Simulation summary

| compound | symmetry | system | method | remark | result | lab value |
|---|---|---|---|---|---|---|
| tetragonal RbSrCl₃ | P4/mbm, no. 127 | - | r2SCAN | - | mean atomic volume 34.0 Å³/atom | - |
| orthorhombic ordered Hf₀.₅Zr₀.₅O₂ | Pmmm, no. 47 | - | PBEsol | - | frequency of the highest optical mode at Γ in the computed cell 783.4 1/cm | - |
| pyrite-type magnesium difluoride | - | (001) facet, d_slab = 7.4 Å | r2SCAN | - | mean nearest-neighbor separation 1.933 Å; geometric slab thickness excluding atomic radii 6.386 Å; shortest interatomic distance 1.881 Å | - |
| anti-CdI2-type disilver oxide | - | (11-20) facet, d_slab = 7.7 Å | LDA (VWN) | doubtful: it includes the strain energy of another functional's geometry | surface energy per unit area 1.28 J/m^2 | - |
| trigonal Ag₅Pb₂O₆ | P-31m, no. 162 | point defect Nᵢ⁰, supercell of 26 atoms | PBE | - | density of electronic states g(E) within roughly 0.4 eV on either side of the Fermi level 0.167 states/eV per atom | - |
| cubic Laves phase HfZn₂ | - | point defect Hf(Zn)⁰, supercell of 24 atoms | r2SCAN | - | mean outward displacement of first-shell atoms from the defect site 0.092 Å; maximum host-atom displacement 0.095 Å | - |
| tetragonal Zr₂Fe | - | point defect Mn(Fe), doped with 25% manganese | rSCAN | - | density of electronic states g(E) within roughly 0.4 eV on either side of the Fermi level 1.051 states/eV per atom | - |
| orthorhombic ordered Ta₀.₅Nb₀.₅As₀.₅P₀.₅ | Imm2, no. 44 | - | PET-MAD-S 1.6 (machine-learned potential) | - | B_0 167 GPa | - |
| half-Heusler ZrCoSb | - | (110) facet, d_slab = 10.8 Å | PBEsol | - | work function φ 4.02 eV | - |
| orthorhombic ordered ZnSe₀.₂₅Te₀.₇₅ | Amm2, no. 38 | point defect Ga(Zn) (next to 1 Se and 3 Te), doped with 6.25% gallium | PBEsol | - | unit-cell parameter a 4.229 Å; cell length b 8.489 Å; lattice parameter c 11.96 Å; average nearest-neighbor distance at the 4-coordinate dopant site 2.693 Å; volume change per atom 1.131 % | - |
| FeCo2Ni3 | P4mm | (110) surface, 5.2 Å film | PBEsol | - | mean nearest-neighbor separation 2.414 Å; geometric slab thickness excluding atomic radii 3.523 Å; shortest interatomic distance 2.402 Å | - |
| monoclinic ordered BiSbSe₀.₇₅S₀.₇₅Te₁.₅ | Pm, no. 6 | - | PBE+D3(BJ) | - | harmonic mean of the directional hole effective masses 0.195 mₑ; ΔH_mix relative to Bi₂Sb₂S₃Te₃ (R3m) and Bi₂Sb₂Se₃Te₃ (R3m) 3.996 meV/atom | - |
| rhombohedral ordered Sn₀.₂₅Ge₀.₇₅ | R3m, no. 160 | point defect B(Ge) (next to 1 Ge and 3 Sn), sublattice concentration 1/21 | PBE | - | density of electronic states g(E) within roughly 0.4 eV on either side of the Fermi level 0.125 states/eV per atom | - |
| trigonal ordered Mg₀.₅Zn₀.₅O | P3m1, no. 156 | - | PBEsol | - | calculated lowest direct bandgap 1.727 eV | Mg0.5Zn0.5O (alloy, P63mc): band gap 4.5 eV (film) |
| AlIn5N6 | P31m | (10-10) surface, 5.3 Å film | PBE | - | surface energy per unit area 1.39 J/m^2 | - |
| rhombohedral ordered Ga₀.₅Al₀.₅N | R3m, no. 160 | (11-20) facet, d_slab = 7.8 Å | LDA | - | calculated lowest direct bandgap 1.873 eV | - |
| InAl2PAs2 | Imm2 | (100) surface, 8.2 Å film | HSE06 | - | ionization potential 5.76 eV | - |
| SrSO3 | P21/m | - | PBE | - | enthalpy of formation -2.19 eV per atom | SrSO3 (phase not stated): formation enthalpy -1177 kJ/mol (298 K) |
| B1 baria | - | (001) facet, d_slab = 5.5 Å | HSE06@PBE | - | ionization potential 4.13 eV | BaO (Fm-3m): ionisation energy 5 eV (photoemission threshold) |
| monteponite (cadmium monoxide) | - | (001) facet, d_slab = 7.0 Å | WC | doubtful: it includes the strain energy of another functional's geometry | surface energy per unit area 0.63 J/m^2 | CdO (Fm-3m): mean surface energy 0.5 J/m² (rough surface enthalpy from heat of dissolution of powder, heat of solution calorimetry) |
| orthorhombic FeNiB₂ | Pmn2₁, no. 31 | (100) facet, d_slab = 9.2 Å | PBE | doubtful | density of electronic states g(E) within roughly 0.2 eV on either side of the Fermi level 0.416 states/eV per atom | - |
| orthorhombic Li₂RuSb₂ | Cmcm, no. 63 | point defect Sn(Sb), doped with 25% tin | PBEsol | - | density of electronic states g(E) within roughly 0.4 eV on either side of the Fermi level 0.565 states/eV per atom | - |
| Ga7Te10 | R32 | neutral Te vacancy (site 2 of 5), 34-atom cell, Te-rich | optB86b-vdW | doubtful: it includes the strain energy of another functional's geometry | formation enthalpy 1.13 eV | - |
| rhombohedral ordered La₂Hf₁.₅Zr₀.₅O₇ | R-3m, no. 166 | - | MACE-MPA-0 (machine-learned potential) | - | transverse sound velocity v_t of the polycrystalline aggregate 3.425 km s⁻¹; Θ_D (elastic) 467.0 K | - |